Simulation summary

PBEsol run on zinc-blende boron phosphide, -3% strain applied along the [111] axis finished: theoretical minimum vertical band gap = 3.020 eV [lab value: BP (F-43m): smallest direct gap = 4.25 eV (film, photo- and electroreflectance)]
HSEsol run on PbGeSe2 (P4mm, tetragonal) finished: theoretical minimum vertical band gap = 1.141 eV
PBE0@PBE run on Sr2InTaN4 (C2/m) finished: theoretical minimum vertical band gap = 2.760 eV
HSE06@PBE run on MgLu2O4 (I4/mmm, tetragonal) finished: theoretical minimum vertical band gap = 5.063 eV
PBE run on Ba2PbSn3O9 (P4/mmm) finished: theoretical minimum vertical band gap = 1.254 eV
GW (G0W0 from PBE) run on w-aluminum nitride, (0001)-plane biaxial strain: +1% finished: theoretical minimum vertical band gap = 5.418 eV [lab value: unstrained AlN (wurtzite, P63mc): band gap = 6.0 eV (300 K)]
r²SCAN+rVV10 run on selenium disulfide (C2, monoclinic), biaxially strained by +2% in the (010) plane, cell otherwise fixed finished: theoretical minimum vertical band gap = 1.817 eV
PBE+D3(BJ) run on Cu2GaAlS4 (I-4, tetragonal) finished: theoretical minimum vertical band gap = 1.014 eV